First-principles data

LiPd [P6̄m2] by WC -> mean atomic volume 13.5 Å^3/atom [experiment: volume 13.85 Å³/atom (diffraction)]
CsCl-type NiAl, +1.5% equibiaxial strain in (001) by EAM (force field) (remark: without LO-TO splitting) -> top zone-centre optical mode 320 cm^-1
ScTaO₄ [P4̄m2], in the unit cell of YTaO₄ by PBE0 -> calculated smallest direct gap 4.966 eV
Hf₄ZrN₅ [I4/m], -0.8% equibiaxial strain in (001) by PBEsol -> DOS within ~0.2 eV of EF 0.296 states/eV per atom, E_strained − E_unstrained 3.395 meV atom⁻¹, average of the two in-plane principal stresses (tension taken as positive) -5.985 GPa